Simulation summary

Compound & Space group & Case & Theory & Remark & Result & measured \\
\hline
orthorhombic Co₃Ni₂Si₁₀ & Immm & biaxial ε_∥ = +1.5%, (001) plane & PBEsol & - & DOS near E_F (about ±0.4 eV) 0.219 states/eV per atom; energy relative to the unstrained structure 5.897 meV atom⁻¹; average in-plane stress (σ_xx + σ_yy)/2 (tensile > 0) 4.750 GPa & - \\
tetragonal Al₅P₄As & I4̄ & -2.4% [001] uniaxial strain & r²SCAN & - & cell parameter a 8.787 Å; c 5.376 Å; ρ 2.670 g/cc; average nearest-neighbor distance ⟨d_NN⟩ 2.372 Å; minimum distance from Al to its nearest neighbors 2.364 Å; maximum distance from Al to its first-shell neighbors 2.437 Å & - \\
orthorhombic AuAg₉In₂ & Cmmm & - & optB88-vdW & - & DOS near E_F (about ±0.4 eV) 0.294 states/eV per atom & - \\
ZrTi3N4 & Cmmm & +3% uniaxial strain along [100] & r²SCAN & - & DOS near E_F (about ±0.4 eV) 0.398 states/eV per atom; energy relative to the unstrained structure 11.37 meV atom⁻¹; uniaxial normal stress (compression negative) 11.88 GPa & - \\
GaAlB2N4 & Pm & - & r²SCAN & - & volume 8 A^3/atom & - \\
orthorhombic GaAl₂Bi₃ & Imm2 & - & r²SCAN & - & ρ 6.456 g/cc; average nearest-neighbor distance ⟨d_NN⟩ 2.752 Å; cell parameter a 4.509 Å; lattice parameter b 13.50 Å; c 6.346 Å; average of the 4 shortest interatomic distances from the Bi site 2.755 Å & - \\
ScSbTe3 & Cm & at 1 GPa & PBE+D3(BJ) & - & ρ 6.557 g/cc; average nearest-neighbor distance ⟨d_NN⟩ 2.932 Å; average of the 5 shortest interatomic distances from the Sc site 2.971 Å & - \\
tetragonal ScInN₂ & P4/mmm & strained +3.38% in shear between [100] and [001] & HSE06 & - & calculated E_gap 1.6 eV & - \\
monoclinic Cd₄SSeTe₂ & Pm & biaxial ε_∥ = -1.2%, (001) plane & optB88-vdW & - & calculated E_gap 0.0 eV & - \\
Zn2SSe & P3m1 & +1% biaxial strain in the (0001) plane & PBE & - & average electron effective mass 0.13 m₀ & - \\
hexagonal beryllium & P6₃/mmc & - & RPBE & - & DOS near E_F (about ±0.2 eV) 0.059 states/eV per atom & - \\
Co2GeSi & P21 & -0.75% uniaxial strain along [100] & r²SCAN & - & volume 11 A^3/atom & - \\
rhombohedral dibismuth tritelluride & R3̄m & biaxial ε_∥ = +1%, (0001) plane & PBE+D3(BJ) & - & volume 34 A^3/atom & unstrained Bi2Te3 (R-3m): volume = 33.95 Å³/atom (diffraction) \\
VIr3B4 & P63/m & - & PBE & - & magnetic moment per atom 0.2 μB/atom & - \\
rhombohedral Li₄NiHg₂Sn & R3m & +0.8% [0001] uniaxial strain & WC & - & calculated E_gap 0.0 eV & - \\
monoclinic HfTiI₈ & P2 & - & PBE+D3(BJ) & - & E_form -1.2 eV atom⁻¹ & - \\
cubic BaSrHfZrO₆ & F4̄3m & - & PBEsol & - & calculated lowest direct bandgap 3.422 eV & - \\
rhombohedral Ge₂STe & R3m & biaxial ε_∥ = +1%, (101̄0) plane & MACE-MPA-0 (machine-learned potential) & - & energy relative to the unstrained structure 0.566 meV atom⁻¹; average in-plane stress (σ_xx + σ_yy)/2 (tensile > 0) 0.382 GPa & - \\
6H-carborundum & - & biaxial ε_∥ = -1.2%, (112̄0) plane & PBEsol & - & hole effective mass (harmonic mean over directions) 0.582 m₀; energy relative to the unstrained structure 5.157 meV atom⁻¹; average in-plane stress (σ_xx + σ_yy)/2 (tensile > 0) -6.742 GPa & unstrained SiC (6H, P63mc): hole mass = 1 m_e (single overall value) \\
tetragonal technetium(IV) oxide & I4₁/amd & - & PBEsol & - & E_form -1.2 eV atom⁻¹ & TcO2 (P21/c): formation enthalpy = -433.3 kJ/mol (298 K) \\
LuTlPI & R3m & - & PBEsol & - & hole effective mass (harmonic mean over directions) 0.455 m₀ & - \\
orthorhombic FeCoPtNi & Pmm2 & - & PET-OMat-S (machine-learned potential) & - & volume 12 A^3/atom & - \\
tetragonal ZrRuPtSi₂ & I4̄m2 & - & revPBE & - & DOS near E_F (about ±0.2 eV) 0.389 states/eV per atom & - \\
monoclinic IrRu₇Ge₂Si₆ & Pm & - & PBEsol & - & DOS near E_F (about ±0.4 eV) 0.591 states/eV per atom & - \\
tetragonal strontium zirconium trioxide & - & - & PBE & - & ρ 5.303 g/cc; average nearest-neighbor distance ⟨d_NN⟩ 2.210 Å; cell parameter a 5.815 Å; c 8.403 Å; average of the 12 shortest interatomic distances from the Sr site 2.942 Å & density = 5.3 g/cm³ (tetragonal perovskite, 1173 K, theoretical density), a = 5.85, c = 8.295 Å (tetragonal, high-temperature form, above 900 C) \\
rhombohedral HgZnSeTe & R3m & - & SCAN & - & DOS near E_F (about ±0.2 eV) 0.505 states/eV per atom; average Fermi velocity 5.626 10⁵ m/s & - \\
InAl2As3 & P3m1 & - & GFN1-xTB (tight binding) & - & volume 23 A^3/atom & - \\
monoclinic HfVO₄ & P2₁/c & - & PBE & doubtful & DOS near E_F (about ±0.4 eV) 0.423 states/eV per atom; DOS spin polarization near E_F 99.22 % & - \\
hexagonal TaNbCN & P6̄ & - & MACE-MPA-0 (machine-learned potential) & - & volume 12 A^3/atom & - \\
trigonal MnRu₂Co & P3m1 & - & r²SCAN & - & DOS near E_F (about ±0.2 eV) 0.921 states/eV per atom; average Fermi velocity 3.624 10⁵ m/s; DOS spin polarization near E_F -12.45 %; maximum site-projected spin moment 2.894 μ_B & - \\
In4P3As & Cm & +0.5% biaxial strain in the (001) plane & r²SCAN & - & average electron effective mass 0.06 m₀ & - \\
TlRbH2 & P4/mmm & - & r²SCAN & - & second-order elastic constant C13 1.72 GPa; second-order elastic constant C33 65.06 GPa; second-order elastic constant C44 3.61 GPa; Poisson's ratio (Hill) 0.296; longitudinal wave speed c_L in a polycrystal 2.436 km/s; polycrystalline transverse sound velocity 1.312 km/s & - \\